First-principles data

CaHF₃ (Pna2₁)
functional: DFT (PBE)
magnetization M: 0.00 μB per atom

LiVF₄ (lithium vanadium fluoride) (P2₁/c)
functional: r2SCAN+U
volume per atom: 10.9 Å3/atom

Tl₄PbTe₃ (thallium lead telluride) (I4/mcm)
functional: DFT (PBE)
calculated electronic band gap: 0.14 eV
experiment: band gap 0.19 eV (tetragonal, single crystal, ellipsometry / UV-vis diffuse reflectance)

Co2Si-type diiron phosphide
functional: r2SCAN with spin-orbit coupling in second variation
r2SCAN m_orb at the site with the largest local moment: 0.050 μB

W₃NiB₃H (Cmcm)
functional: DFT (r2SCAN)
bulk modulus: 318 GPa

antimony sulfoiodide (I-4)
functional: DFT (r2SCAN)
volume per atom: 36.0 Å3/atom
experiment: SbSI (Pnma): volume 29.73 Å³/atom (diffraction)

CsZnBS₃ (Ama2)
functional: DFT (r2SCAN)
mass density: 3.44 g/cm³
energy relative to competing phases: 84 meV per atom
crystal binding energy relative to isolated atoms: 3.79 eV atom⁻¹

Ba₃SrBi₂O₉ (barium strontium bismuth oxide) (P-3m1)
functional: DFT (r2SCAN)
mass density: 7.07 g/cm³
crystal binding energy relative to isolated atoms: 4.71 eV atom⁻¹

ScCrC₂ (scandium chromium carbide) (P6₃/mmc), no spin
functional: DFT (r2SCAN)
formation energy: -0.36 eV atom⁻¹

BeCN₂ (P3₂21)
functional: r2SCAN+rVV10
magnetization M: 0.00 μB per atom

ordered Zr₀.₅Ti₀.₅S (P-6m2)
functional: DFT (r2SCAN)
magnetization M: 0.00 μB per atom

Au₂In₂Sn intermetallic (P6₃/mmc)
functional: DFT (r2SCAN)
rigidity modulus: 19 GPa
modulus of elasticity: 54 GPa

CrMoO₄ (chromium molybdenum oxide) (Cmmm), transition: Curie
functional: PBE+U fit to orders, mean field
mean-field Curie temperature from energy mapping: 304 K

defect chalcopyrite HgAl₂Te₄
functional: DFT (PBE)
volume per atom: 33.7 Å3/atom

YFe₃Co₂ intermetallic (Imm2)
functional: DFT (r2SCAN)
volume per atom: 14.1 Å3/atom

PmIr2P2 (P4/nmm)
functional: DFT (r2SCAN)
formation energy: -1.13 eV atom⁻¹